Formula; Symmetry; System; Functional; Result; lab value
MgS; P6₃mc; -; r²SCAN; volume 22.6 Å³/atom; MgS (Fm-3m): volume 17.61 Å³/atom (diffraction)
Ni₃Ta; Pm3̄m; -; PBEsol; "density of states within about 0.2 eV of the Fermi level 1.978 states/eV per atom; mean Fermi velocity 1.402 10⁵ m/s; shear modulus (Hill average) 9.25 GPa; Young's modulus (Hill average) 27.39 GPa; elastic constant C11 275.6 GPa; elastic constant C12 218.6 GPa"; -
Fe₃Ni₅; R3̄m; biaxially strained by -1.6% in the (0001) plane; PBEsol; net magnetic moment 1.29 μB/atom; -
Al₄MnPd₂; R3̄m; -; SevenNet-0 (machine-learned potential); "shear modulus (Hill average) 37.64 GPa; Young's modulus (Hill average) 102.0 GPa; elastic constant C11 175.9 GPa; elastic constant C12 91.31 GPa; elastic constant C13 81.31 GPa; elastic constant C33 189.9 GPa"; -